First-principles data

Bi₂O₂S [P3̄m1], -1% (0001) biaxial strain by PBEsol => lowest optical phonon at the zone centre (negative if imaginary) 71.17 cm⁻¹
LiZn₂GaAl [I4̄m2] by r²SCAN => calculated band gap 0.00 eV
CaIr₂C₂ [Fddd] by PBEsol (remark: without LO-TO splitting) => highest zone-center phonon frequency 796 cm⁻¹
Zn₂GeO₄ [Cmmm] by PBEsol => formation energy -1.53 eV per atom
Si₃GeSn₂ [I4̄m2], +3% (001) biaxial strain by B3LYP => calculated band gap 0.69 eV
Ba₂RhCu₂ [R3̄m] by PBEsol => formation energy -0.06 eV per atom
In₂GaAlSe₄ [C2], +3% (001) biaxial strain by PET-MAD-S 1.6 (machine-learned potential) (remark: doubtful: it relaxed to a cell whose proportions differ from the given one's by over 8%) => volume 29.4 Å³ per atom
Be4Se3S [Amm2] by PBEsol (remark: without LO-TO splitting) => highest zone-center phonon frequency 580 cm⁻¹
ZrSe3 [P21/m], -2% uniaxial strain along [010] by r2SCAN+D3(BJ) (remark: without LO-TO splitting) => highest zone-center phonon frequency 305 cm⁻¹ [experimental value: unstrained ZrSe3 (P21/m): highest zone-centre phonon = 302 cm⁻¹ (298 K, Ag mode, Raman)]
Zr6AuP2 [P-62m] by PBEsol => density of states within about 0.2 eV of the Fermi level 0.740 states/eV per atom, shear modulus (Hill average) 66.17 GPa, Young's modulus (Hill average) 171.7 GPa, elastic constant C11 227.2 GPa, elastic constant C12 102.8 GPa, elastic constant C13 102.9 GPa
HfPtTi₂S₈ [P3m1] by r2SCAN+rVV10 => lowest optical phonon at the zone centre (negative if imaginary) 20.66 cm⁻¹
YGaOSe2 [P4/nmm] by r²SCAN => calculated band gap 1.17 eV
Sc₂HfPd [P4/mmm] by PBEsol (remark: without LO-TO splitting) => highest zone-center phonon frequency 230 cm⁻¹
Mg₃Zn₂Se₂Te₃ [R3m], +2% (101̄0) biaxial strain by PBEsol (remark: doubtful) => mean electronic relative permittivity 6.629, long-wavelength refractive index (mean over directions) 2.575
Ga₃NAs₂ [P3m1] by MACE-MPA-0 (machine-learned potential) => volume 19.5 Å³ per atom
In₃AlAs₃Sb [Pmm2] by AM05 => volume 28.4 Å³ per atom
pyrochlore Lu₂Ti₂O₇, +1% [001] uniaxial strain, lateral dimensions fixed by DD-RSH-CAM => calculated band gap 5.44 eV
HfTe [Pnma] by r²SCAN => lowest optical phonon at the zone centre (negative if imaginary) 73.70 cm⁻¹
NbTaMo4 [Cmm2] by HSE06 => density of states within about 0.2 eV of the Fermi level 0.429 states/eV per atom
hexagonal close-packed Ni, [11̄00], [112̄0] shear strain component = +1.5% by r2SCAN+rVV10 => density of states within about 0.2 eV of the Fermi level 1.465 states/eV per atom, mean Fermi velocity 2.643 10⁵ m/s, spin polarisation near the Fermi level -80.04 %, largest spin moment on one atom 0.696 μB [experimental value: unstrained Ni (Fm-3m): ordered moment = 0.62 μB (for Ni, neutron scattering)]
hexagonal Mn₃Sn [P6₃/mmc] by HSE06 (remark: without LO-TO splitting) => highest zone-center phonon frequency 217 cm⁻¹
ZrCu2Zn [Fm-3m] by PBEsol => lowest optical phonon at the zone centre (negative if imaginary) 139.4 cm⁻¹
TiRu₃B [Pm3̄m] by HSE03+SOC => calculated band gap 0.00 eV
Ba2SiF8 [C2/m] by PBEsol => static dielectric constant 7.1